First-principles data

formula; space group; system; method; remark; result; experimental value
2H-TaS₂; -; two-dimensional structure, 2 ML; DFT-PBE; -; work function 6.01 eV; TaS2 (P63/mmc): work function 5.6 eV
rock-salt ScN; Fm-3m; (001) surface, 11.3 Å film; PW91; doubtful: the gap is so narrow that the bands may be crossed or inverted; calculated bandgap energy 0.03 eV; bulk ScN (Fm-3m): band gap 0.9 eV